Calculated properties

Q: What does PBE give for the (11-20) surface of Cd2SSe [R-3m] (7.8 Å film)?
A: The electron affinity is 4.90 eV.

Task: estimate the HSE06@PBE result for the (010) surface of AgAlO2 [Pna21] (6.9 Å film).
Answer: calculated band gap 2.38 eV
In experiments on bulk AgAlO2 (Pna21), the band gap is 2.83 eV.

Q: What does LDA give for an antimony-for-zinc substitution in defect chalcopyrite Ga₂ZnS₄ (1 out of 5)?
A: The net spin moment of the cell is 1 μB and the largest spin moment on one atom is 0.208 μB.

Q: What does PBE give for GeBi₃SbTe₇ [No. 156]?
A: The calculated gap between filled and empty levels is 0.173 eV.

Q: What does r2SCAN give for a slab model of the (111) surface of RuGe₂ (~14 Å thick, outermost Ge replaced by Ir)?
A: The work function is 5.60 eV.

Task: estimate the r2SCAN result for a (112̄0) slab of Zn₄MgTe₅ [No. 160] (4.3 Å slab).
Answer: surface energy 0.27 J/m2

Task: estimate the r2SCAN result for a tantalum-for-zirconium substitution in cubic ZrCs₂I₆ (1 out of 4).
Answer: substitution energy 3.26 eV

Task: estimate the PBEsol result for a (101̄0) slab of MoTiN₂ [No. 164] (9.8 Å slab).
Answer: surface energy 2.22 J/m2

Q: What does LDA give for ZrHfO4 [Cmmm]?
A: The lattice constant a is 6.779 Å, the lattice constant b is 6.793 Å, the lattice constant c is 3.204 Å, the density is 7.512 g/cm³, the mean distance to the nearest neighbour is 2.066 Å and the mean distance from Hf to its 6 nearest neighbours is 2.066 Å.

Task: estimate the SevenNet-0 (machine-learned potential) result for Zn₄Te₃Se [No. 215].
Answer: formation energy -0.54 eV/atom

Task: estimate the PET-OMAD-S (machine-learned potential) result for NaPtInPb [F-43m].
Answer: formation energy -0.21 eV/atom

Task: estimate the LDA result for a free-standing 2D crystal of 4H-SnS₂ (number of layers: 1).
Answer: hole mass (harmonic mean over directions) 0.437 m_e

Q: What does PBE give for a (100) slab of BiSr₂Cs₅Sb₂ [No. 107] (9.0 Å slab)?
A: The mean distance to the nearest neighbour is 3.655 Å and the shortest distance between two atoms is 3.230 Å.

Task: estimate the PBEsol result for the (100) surface of MnP-type NiSi [Pnma] (10.3 Å film).
Answer: mean distance to the nearest neighbour 2.263 Å, distance between the film's outermost nuclei 9.319 Å and shortest distance between two atoms 2.223 Å

Q: What does PBE give for Si substituting for C in a sheet of C (1.85% Si)?
A: The height between the outermost atoms is 1.494 Å, the mean distance from the doped site to its 3 nearest neighbours is 1.775 Å and the change in area per atom is 0.574 %.

Q: What does PBEsol give for GaNaTe₂ [No. 122]?
A: The density is 4.380 g/cm³, the mean distance to the nearest neighbour is 2.736 Å, the lattice constant a is 7.174 Å, the lattice constant c is 10.25 Å and the mean distance from Na to its 4 nearest neighbours is 3.102 Å.

Q: What does HSE06@PBE give for a neutral silicon antisite on the germanium site (next to 1 Ge and 3 Si) in SiGe [No. 38] (-1.2% biaxial strain in the (100) plane (cubic {110}), 32-atom supercell)?
A: The calculated widest gap near the Fermi level is 0.922 eV and the calculated gap between filled and empty levels is 0.922 eV.
In the lab, Si0.5Ge0.5 (alloy, amorphous) shows an optical gap of 1.43 eV (film, hydrogenated a-Si,Ge:H, about 50 at.% Ge, magnetron sputtered, Tauc plot).

Q: What does RPBE give for InScO₃ [No. 148]?
A: The electron effective mass is 0.47 m_e.

Task: estimate the PBE+D3(BJ) result for Ga₁₂Te₉Se₂S [No. 157].
Answer: energy of mixing from Ga4Te3Se and Ga4Te3S in the P3m1 structure -1.013 meV/atom

Q: What does PBEsol give for a (001) slab of Ni [No. 225] (10.4 Å slab)?
A: The magnetic moment is 0.64 μB/atom.

Q: What does rev-vdW-DF2 give for a neutral vacant selenium site (site 2 of 3) in Mo₃WS₅Se₃ [No. 8] (cell size N_atoms = 24)?
A: The calculated gap between filled and empty levels is 0.154 eV.

Q: What does r2SCAN give for the (110) surface of NiCu2 [Fm-3m] (11.4 Å film)?
A: The work function is 4.77 eV.

Task: estimate the PBE result for a (100) slab of NiCo₂Si₆ [No. 71] (5.7 Å slab).
Answer: density of states within about 0.2 eV of the Fermi level 0.497 states/eV per atom

Q: What does r2SCAN give for a (100) slab of VTiO₄ [No. 119] (5.7 Å slab)?
A: The calculated band gap is 0.25 eV.

Task: estimate the PBEsol result for Al₄In₄P₄Sb₃As [No. 8].
Answer: mean distance from As to its 4 nearest neighbours 2.569 Å and mean distance from Sb to its 4 nearest neighbours 2.676 Å

Task: estimate the GFN1-xTB (tight binding) result for SnGe4C5 [F222].
Answer: volume 12.6 Å³/atom

Task: estimate the vdW-DF-cx result for a neutral vacant silicon site in stishovite (SiO₂) [No. 136] (biaxial ε∥ = +1.5% on (001), 24 atoms/cell) (remark: doubtful: the moment doesn't fit the electron count, so bands are partly filled on this k-mesh).
Answer: net spin moment of the cell 3.05 μB and largest spin moment on one atom 0.462 μB

Task: estimate the LDA result for a sheet of TiOBr [Pmmn] (1 layer).
Answer: cleavage energy 0.29 J/m2

Task: estimate the PBEsol result for a neutral fluorine interstitial in VO₂ [No. 62] (cell size N_atoms = 24).
Answer: net spin moment of the cell 6.999 μB and largest spin moment on one atom 1.099 μB

Task: estimate the PBE result for ScAlInGaO6 [R3].
Answer: electron effective mass 0.33 m_e

Q: What does HSE06 give for H2Cd2O2BrCl [P3m1]?
A: The calculated widest gap near the Fermi level is 2.982 eV and the calculated gap between filled and empty levels is 2.982 eV.

Q: What does MACE-MPA-0 (machine-learned potential) give for a free-standing 2D crystal of Td-WTe₂ (number of layers: 1) (remark: doubtful: it includes the strain energy of another functional's geometry)?
A: The formation energy is -0.13 eV/atom.